hcp Zn (space group P63/mmc) by DFT-PBE => calculated bandgap energy 0.00 eV; vs observed: band gap = 0 eV (a metal, no gap)
α-thallium by DFT-PBEsol => bulk elastic modulus 37 GPa; vs observed: bulk modulus = 36.6 GPa (piston-cylinder compression)
Au (space group Fm-3m), at 8 GPa by DFT-PBE => electronic density of states near the Fermi level (within about 0.2 eV) 0.273 states/eV per atom, average Fermi velocity 13.67 10⁵ m/s, polarization-averaged intraband plasma energy 9.165 eV, directionally averaged resistivity–mean free path product 8.136 10⁻¹⁶ Ω m²; vs observed: Au (Fm-3m) at ambient pressure: plasma energy = 9.01 eV (unscreened Drude value)
ordered Hf₀.₂₅Ti₀.₇₅H₂ (space group I4/mmm) by DFT-PBEsol => cell volume per atom 7.4 A^3/atom
Al4 Co3 Ni1 (space group Im3̄m) by DFT-PBE => electronic density of states near the Fermi level (within about 0.4 eV) 0.557 states/eV per atom, highest spin moment of any atom 0.000 μ_B
C (carbon) (space group Fd3̄m), +0.8% [001] uniaxial strain by PBE0 => calculated direct band gap 7.651 eV; vs observed: unstrained C (diamond, Fd-3m): smallest direct gap = 7.3 eV
ordered Mg₀.₇₅Zn₀.₂₅O (space group P4/mmm), (001) plane strained biaxially by -0.8% by DFT (LDA) => calculated bandgap energy 2.59 eV
B2NP (space group P-4m2), +1% uniaxial strain along [001] by DFT-PBEsol => aggregate shear-wave velocity V_S 8.157 km s⁻¹, Θ_D (elastic) 1298 K